Within HSE06@PBE, Tl3AsSe3 [R3m] (at 3 GPa) is found to have a theoretical smallest valence-to-conduction band gap at the same k-point of 0.633 eV. When Tl3AsSe3 (R3m) at ambient pressure is measured, the band gap is 1.3 eV.

monoclinic Co2Ni2GeSi3 [Pm] (-1% uniaxial strain along [001]) was studied in GFN1-xTB (tight binding), where its V/N equals 13 A^3/atom.

Within DFT (PBEsol), rhombohedral ordered Ge0.6Si0.4 [R3m] is found to have a V/N of 22 A^3/atom.

Within MACE-MPA-0 (machine-learned potential), tetragonal AuBi4 [P4/nbm] is found to have a formation enthalpy of 0.0 eV atom⁻¹.

Within r2SCAN meta-GGA, tetragonal BaPbHf2O6 [P4/mmm] (+3.6% shear strain between [100] and [001]) is found to have a conduction-band effective mass of 0.83 mₑ.

Within MACE-MPA-0 (machine-learned potential), rhombohedral W2Co3Ag [R-3m] (remark: without LO-TO splitting) is found to have a top zone-centre optical mode of 378 cm-1.

A nanosheet of ordered Ga0.5Al0.5Te (+1.6% biaxial strain in its plane) was studied in PBE+D3(BJ) (remark: doubtful), where its ionization potential (IP) equals 5.4 eV.

Within DFT (PBE), orthorhombic ordered GaP0.25As0.75 [Amm2] (+3.6% uniaxial strain along [100], other dimensions held) is found to have a mean nearest-neighbor separation of 2.459 angstrom, a min. P–1NN distance of 2.423 angstrom and a longest P bond length in the first coordination shell of 2.482 angstrom.

Within rigid-ion Morse (force field), tetragonal Ba2ZrTiO6 [P4/mmm] (-1% uniaxial strain along [001]) is found to have a strain energy Es of 1.128 meV atom⁻¹ and a σ (uniaxial, tension positive) of -2.664 GPa.

tetragonal LaCo2As2 [I4/mmm] (+3% biaxial strain in the (001) plane) was studied in DFT (PBEsol), where its net spin moment equals 0.3 μB per atom. Experimentally, unstrained LaCo2As2 (I4/mmm) has a saturation moment per atom of 0.2 μB (single crystal, 2 K, magnetization against field).

Within DFT-LDA, trigonal ordered In0.5Sc0.5N [P3m1] (P3m1 order with 50% unlike pairs) is found to have an energy relative to the P3m1 ordering with 25% unlike pairs of 21.56 meV atom⁻¹.

CdI2-type iron(II) bromide was studied in r²SCAN+rVV10, where its V/N equals 24 A^3/atom. As measured, it has a volume of 25.63 Å³/atom (293 K, diffraction).

Within GW (G₀W₀@PBE), BN [P-6m2] is found to have a theoretical smallest valence-to-conduction band gap at the same k-point of 5.862 eV. As measured, BN (hexagonal (layered), P63/mmc) has a smallest direct gap of 6.42 eV (film, 300 K, photocurrent excitation spectroscopy).

Within SevenNet-l3i5 (machine-learned potential), hexagonal tantalum ditelluride [P6_3/mmc] (remark: doubtful: it includes the strain energy of another functional's geometry) is found to have a formation enthalpy of -0.3 eV atom⁻¹.

Within DFT (PBEsol), monoclinic Si8C3Ge5 [Cm] (+1.2% biaxial strain in the (001) plane) is found to have a unit cell dimension a of 24.14 angstrom, a b of 3.557 angstrom, a lattice constant c of 6.248 angstrom, a D_calc of 3.879 g/cm3, a mean nearest-neighbor separation of 2.128 angstrom and a min. C–1NN distance of 1.908 angstrom.

Within HSE06 hybrid DFT, tetragonal PZT 50/50 [P4mm] is found to have a theoretical bandgap energy of 3.1 eV.

rhombohedral LiNbS3 [R-3c] (at 16 GPa) was studied in DFT (PBEsol), where its V/N equals 16 A^3/atom.

Heusler Co2MnGa was studied in r2SCAN meta-GGA, where its V/N equals 12 A^3/atom.

Within DFT (PBE), rhombohedral TlInP2 [R3m] (-1% biaxial strain in the (11-20) plane) is found to have a strain energy Es of 1.815 meV atom⁻¹ and a mean biaxial stress (tension positive) of -1.077 GPa.

Within bond-order (force field), rhombohedral Cd6Se5Te [R3] (remark: without LO-TO splitting) is found to have a top zone-centre optical mode of 225 cm-1.

Within DFT (PBE), orthorhombic WVO4 [Cmmm] (spins ferromagnetic) is found to have a net spin moment of 0.4 μB per atom.

2H-SiC [P63mc] (-1.5% uniaxial strain along [11-20]) was studied in GFN1-xTB (tight binding), where its lowest zone-centre optic mode frequency (negative when imaginary) equals 233.3 cm-1.

Within DFT (PBE), CaB2PtO6 [R-3] (+1% biaxial strain in the (10-10) plane) (remark: doubtful) is found to have a conduction-band effective mass of 2.80 mₑ.

Within DFT-LDA, AlBN2 [R3m] (+1% uniaxial strain along [0001], other dimensions held) is found to have a theoretical bandgap energy of 3.1 eV.